DFT results

compound & space group & functional & result & observed \\
\hline
Mn$_{3}$MoW$_{2}$B$_{4}$ & Amm2 & r2SCAN & v$_{F}$ (rms) 2.55 10⁵ m/s & - \\
Ba4AgPbP & P4/mmm & PBEsol & Allen–Dynes logarithmic average frequency 7.2 meV; twice the first moment of the Eliashberg function α²F(ω) 35 meV² & - \\
thortveitite-type calcium pyroarsenate & C2/m & r²SCAN, of the electrons alone, at long wavelengths & index of refraction (n) 1.700; birefringence δ 0.045 & - \\
SnEu$_{2}$Cl$_{6}$ & P-62m & r2SCAN & average volume per atom 24.7 Å3/atom & - \\
Nb$_{2}$MgBi$_{4}$O$_{12}$ & Fmm2 & HSE06 & theoretical lowest direct bandgap 4.28 eV & - \\
AgGa2O4H & R-3m & a symmetry test for piezoelectricity & unsigned longitudinal piezoelectric modulus d in the c direction 0.0 pC/N; largest squared coupling factor of the longitudinal thickness mode 0.0 %; maximum longitudinal piezoelectric coefficient d$_{33}$ 0.0 pC/N; maximum longitudinal piezoelectric stress coefficient 0.00 C/m2; maximum longitudinal piezoelectric voltage coefficient 0 mV m/N; d$_{h}$ 0.0 pC/N & - \\
CoLa$_{3}$ & Immm & r²SCAN+rVV10 & ΔE$_{f}$ 0.05 eV atom⁻¹ & - \\
ilmenite CdTiO3 & R-3 & r2SCAN & static k value 20.6 & static permittivity = 27 (powder, in the basal plane, infrared reflectance) \\